First-principles data

Q: What does rev-vdW-DF2 give for Zr2CN (R-3m)?
A: The density of states within about 0.2 eV of the Fermi energy is 0.257 states/eV per atom and the Fermi-surface average of vF is 8.199 10⁵ m/s.

Task: estimate the DFT (r2SCAN) result for C2MoSi (P63mc) (in the unit cell of ZrSiC2) (remark: doubtful).
Answer: density of states within about 0.2 eV of the Fermi energy 0.380 states/eV per atom

Experimentally, CoSi2 (Fm-3m) at ambient pressure has a plasma energy of 5.8 eV (optical).
Task: estimate the DFT (r2SCAN) result for fluorite-type CoSi2 (Fm-3m) (pressurized to 5 GPa).
Answer: density of states within about 0.2 eV of the Fermi energy 0.313 states/eV per atom, Fermi-surface average of vF 7.988 10⁵ m/s, direction-averaged Drude plasma frequency 6.652 eV and direction-averaged resistivity scaling figure of merit (ρ0λ) 9.197 10⁻¹⁶ Ω m²

Q: What does r2SCAN+SOC give for CsCl-type RhY?
A: The density of states within about 0.2 eV of the Fermi energy is 0.495 states/eV per atom and the Fermi-surface average of vF is 5.128 10⁵ m/s.

Q: What does optB88-vdW give for Lu (P63/mmc)?
A: The density of states within about 0.2 eV of the Fermi energy is 1.684 states/eV per atom and the Fermi-surface average of vF is 3.058 10⁵ m/s.

Q: What does DFT-PBEsol give for NbTiMo2 (Fm-3m)?
A: The density of states within about 0.2 eV of the Fermi energy is 1.075 states/eV per atom, the Fermi-surface average of vF is 5.151 10⁵ m/s, the direction-averaged Drude plasma frequency is 7.828 eV and the direction-averaged resistivity scaling figure of merit (ρ0λ) is 5.172 10⁻¹⁶ Ω m².

Task: estimate the WC result for Hf2ZrC2N (P-3m1).
Answer: density of states within about 0.2 eV of the Fermi energy 0.167 states/eV per atom

Q: What does WC give for TiWRhCu (P4mm)?
A: The density of states within about 0.2 eV of the Fermi energy is 0.756 states/eV per atom and the Fermi-surface average of vF is 2.673 10⁵ m/s.

Q: What does DFT-PBEsol give for hcp Cd (pressurized to 2 GPa)?
A: The density of states within about 0.2 eV of the Fermi energy is 0.263 states/eV per atom.

Task: estimate the DFT-PBE result for In2Pt (Fm-3m).
Answer: density of states within about 0.2 eV of the Fermi energy 0.397 states/eV per atom and Fermi-surface average of vF 11.03 10⁵ m/s

Task: estimate the DFT-PBEsol result for B1 LaSe ((001) plane strained biaxially by +1.5%).
Answer: density of states within about 0.2 eV of the Fermi energy 0.622 states/eV per atom, Fermi-surface average of vF 6.581 10⁵ m/s, direction-averaged Drude plasma frequency 5.359 eV, in-plane Drude plasma frequency 5.293 eV, intraband plasma energy for polarisation parallel to the c axis 5.487 eV and direction-averaged resistivity scaling figure of merit (ρ0λ) 12.06 10⁻¹⁶ Ω m²

Q: What does DFT (LDA) give for MoW2 (P-3m1) (in the unit cell of TiW2)?
A: The density of states within about 0.2 eV of the Fermi energy is 0.510 states/eV per atom and the Fermi-surface average of vF is 7.823 10⁵ m/s.

Q: What does rSCAN give for CsCl-type LaZn (Pm-3m)?
A: The density of states within about 0.2 eV of the Fermi energy is 1.008 states/eV per atom and the Fermi-surface average of vF is 4.062 10⁵ m/s.

Task: estimate the DFT-PBE result for WRu2Al (Fm-3m).
Answer: density of states within about 0.2 eV of the Fermi energy 1.032 states/eV per atom and Fermi-surface average of vF 2.449 10⁵ m/s

Q: What does DFT-PBE give for rock-salt NTi (pressurized to 4.5 GPa)?
A: The density of states within about 0.2 eV of the Fermi energy is 0.417 states/eV per atom and the Fermi-surface average of vF is 7.106 10⁵ m/s.

Task: estimate the DFT (LDA) result for AlCV2 MAX phase (pressurized to 12 GPa).
Answer: density of states within about 0.2 eV of the Fermi energy 0.501 states/eV per atom

Q: What does DFT-PBEsol give for CN2Ti2V (I4/mmm)?
A: The density of states within about 0.2 eV of the Fermi energy is 0.398 states/eV per atom, the Hill shear modulus is 203.2 GPa, the Hill-averaged Young's modulus is 498.1 GPa, the C11 is 598.9 GPa, the C12 is 229.2 GPa and the C13 is 124.7 GPa.

Task: estimate the DFT-PBEsol result for NaZnSb (P4/nmm).
Answer: density of states within about 0.2 eV of the Fermi energy 0.106 states/eV per atom, direction-averaged Drude plasma frequency 1.758 eV, in-plane Drude plasma frequency 2.120 eV, intraband plasma energy for polarisation parallel to the c axis 0.525 eV, direction-averaged resistivity scaling figure of merit (ρ0λ) 85.44 10⁻¹⁶ Ω m² and in-plane ρ0 × λ (⊥ c) 61.40 10⁻¹⁶ Ω m²

Task: estimate the DFT-PBEsol result for CNSiTi (P4/mmm).
Answer: density of states within about 0.2 eV of the Fermi energy 0.330 states/eV per atom, Fermi-surface average of vF 6.806 10⁵ m/s, Hill shear modulus 148.2 GPa, Hill-averaged Young's modulus 365.5 GPa, C11 466.5 GPa and C12 59.13 GPa

Task: estimate the DFT-PBE result for NiAs-type AsCo.
Answer: density of states within about 0.2 eV of the Fermi energy 0.610 states/eV per atom and Fermi-surface average of vF 4.812 10⁵ m/s

Experimentally, unstrained Li (Im-3m) has a plasma energy of 6.4 eV (Drude fit to optical data).
Q: What does DFT-PBEsol give for body-centered cubic Li ((111) plane strained biaxially by -1.5%)?
A: The density of states within about 0.2 eV of the Fermi energy is 0.480 states/eV per atom, the Fermi-surface average of vF is 8.331 10⁵ m/s, the direction-averaged Drude plasma frequency is 6.765 eV, the in-plane Drude plasma frequency is 6.795 eV, the intraband plasma energy for polarisation parallel to the c axis is 6.706 eV and the direction-averaged resistivity scaling figure of merit (ρ0λ) is 9.277 10⁻¹⁶ Ω m².

Task: estimate the DFT-PBE result for TaVN2 (P-6m2) (remark: doubtful).
Answer: density of states within about 0.2 eV of the Fermi energy 0.085 states/eV per atom

Experimentally, Ir (Fm-3m) has a product of resistivity and mean free path of 3.8 10⁻¹⁶ Ω m² (film, 295 K, by Fuchs' model, Fuchs-Sondheimer fit of resistivity against thickness).
Task: estimate the WC result for fcc Ir.
Answer: density of states within about 0.2 eV of the Fermi energy 0.910 states/eV per atom, Fermi-surface average of vF 7.926 10⁵ m/s, direction-averaged Drude plasma frequency 10.74 eV and direction-averaged resistivity scaling figure of merit (ρ0λ) 3.670 10⁻¹⁶ Ω m²

Task: estimate the DFT-PBEsol result for CNNb2Si2 (P4mm).
Answer: density of states within about 0.2 eV of the Fermi energy 0.328 states/eV per atom, Hill shear modulus 134.8 GPa, Hill-averaged Young's modulus 340.6 GPa, C11 410.6 GPa, C12 171.9 GPa and C13 165.7 GPa